Calculated properties

Crystal & Space group & Functional & Remark & Result & measured \\
\hline
tetragonal BiOI & #129 & B3LYP & it relaxed far from the starting structure; the highest of several in any direction & LO phonon at Γ 488 cm⁻¹ & - \\
NaCl-type KBr & - & PET-MAD, harmonic, on a structure that the potential relaxed and DFT didn't & without LO-TO splitting & top optical phonon 115 cm-1 & KBr (Fm-3m): highest zone-centre phonon = 115 cm⁻¹ (film, far-infrared transmission) \\